formula; space group; case; lab value; theory; remark; result
ZB indium phosphide; -; -; volume = 25.41 Å³/atom (diffraction); DFT (PBE); -; mean atomic volume 26.3 A^3/atom
GeSiN2O; Cm; Ga substituting for Si, 1 in 6; -; DFT (PBEsol); -; "unit-cell edge length a 5.690 Å; cell length b 9.211 Å; lattice parameter c 5.043 Å; mean distance between the dopant and its 4 nearest neighbours 1.870 Å; relative change in volume per atom 3.040 %"
Ga2AlInAs2BiSb; Pm; -; -; DFT (PBEsol); doubtful; "Hill shear modulus 28.10 GPa; isotropic Young's modulus in the Voigt–Reuss–Hill (VRH) scheme 71.79 GPa; Poisson's ratio (Voigt–Reuss–Hill average) 0.277; longitudinal wave speed cL in a polycrystal 3.995 km s⁻¹; polycrystalline shear wave velocity 2.218 km s⁻¹; Debye temperature from elastic constants 243.1 K"
Sb2SSeTe; P21/m; freestanding sheet, layer count 2; -; PBEsol+D3(BJ); -; electron affinity 4.67 eV
Sr2ZrTiO6; I4/m; (100) surface, 8.5 Å film; -; DFT (PBE); -; "mean NN distance 2.062 Å; slab thickness between the outermost nuclei 7.745 Å; shortest interatomic distance 1.772 Å"
VW2NbS8; Pmm2; neutral vacant S site (site 4 of 4), 24-site supercell; -; HSE06 hybrid DFT; -; largest single-site spin moment (m_max) 0.795 μB
indium; -; (001)-oriented slab, with a thickness of about 7 Å; -; DFT (PBE); -; density of states within about 0.2 eV of the Fermi energy 0.552 states/eV per atom
iron palladium; P63/mmc; neutral vacant Fe site, Fe-rich case, periodic cell with 36 atoms; -; PET-OMat-S (machine-learned potential); -; defect formation energy 1.13 eV
germanium disulfide; Ibam; In dopant on a Ge site, biaxial ε∥ = -2.4% on (001), doping level 1/12; -; optB88-vdW; doubtful; "net spin magnetic moment per cell 0.495 μB; largest single-site spin moment (m_max) 0.051 μB"
Hf2ZrGeO8; P2/m; neutral antisite Ge on the Hf sublattice, 24-site supercell; -; LAK; -; "calculated maximum bandgap in the neighbourhood of the Fermi energy 3.076 eV; calculated HOMO-LUMO energy gap ΔEHL 3.076 eV"
ordered Mg0.2Zn0.8S (100); Imm2; slab thickness = 3.8 Å; -; PET-OMat-S (machine-learned potential); -; surface energy 0.34 J/m2
tantalum pentoxide; Cmmm; neutral native Ta interstitial, Ta-rich case, periodic cell with 28 atoms; -; DFT (PBE); doubtful: it includes the strain energy of another functional's geometry; defect formation energy 2.72 eV
InSb3Te6; -; P substituting for Te (site 5 of 6) in a sheet, 8.33% P; -; DFT (PBEsol); -; "separation of the outermost nuclei along the surface normal 7.336 Å; mean distance between the dopant and its 3 nearest neighbours 2.627 Å; ΔA_atom/A_atom -2.142 %"
PdNb2S6; C2/m; -; -; PET-OMAD-S (machine-learned potential); doubtful: it includes the strain energy of another functional's geometry; ΔHf -0.90 eV per atom
ordered ZrS0.5SeTe0.5; P3m1; Ta dopant on a Zr site (6-fold site), 1 out of 8; -; r2SCAN meta-GGA; -; largest single-site spin moment (m_max) 0.322 μB
rocksalt barium selenide; Fm-3m; -; formation enthalpy = -364 kJ/mol (cubic); TPSS; doubtful: it includes the strain energy of another functional's geometry; ΔHf -2.15 eV per atom
PdIn2; -; (010)-oriented slab, t_film ≈ 7 Å, surface ∥ parent {100}_tet; -; r2SCAN meta-GGA; -; work function 4.45 eV
KAuS; Cmcm; neutral vacant S site, supercell size: 24 atoms, reference: pure elements; -; r²SCAN+D3(BJ)-ATM+SOC; doubtful: it includes the strain energy of another functional's geometry; defect formation energy 2.65 eV
TaNb3C4; Pm-3m; -; -; WC; -; density of states within about 0.4 eV of the Fermi energy 0.362 states/eV per atom
β-Ge3N4; P63/m; Bi substituting for Ge, 1 in 12; -; DFT (PBEsol); -; "unit-cell edge length a 8.111 Å; lattice parameter c 3.148 Å; mean distance between the dopant and its 4 nearest neighbours 2.146 Å; relative change in volume per atom 3.217 %"
ordered Cs0.25Rb0.75AsO2; Pm; -; -; SCAN; doubtful: it includes the strain energy of another functional's geometry; ΔHf -1.70 eV per atom
Li2MgMn3O8; R-3m; -; -; DFT (PBEsol); -; "unit-cell edge length a 5.705 Å; lattice parameter c 14.51 Å"
dimanganese antimonide (100); P4/nmm; slab thickness = 3.9 Å; -; DFT (PBEsol); "not the ground state; doubtful"; degree of spin polarisation around EF -33.70 %
Al2TeSe; -; sheet; -; HSE06 hybrid DFT; doubtful; electron affinity 3.51 eV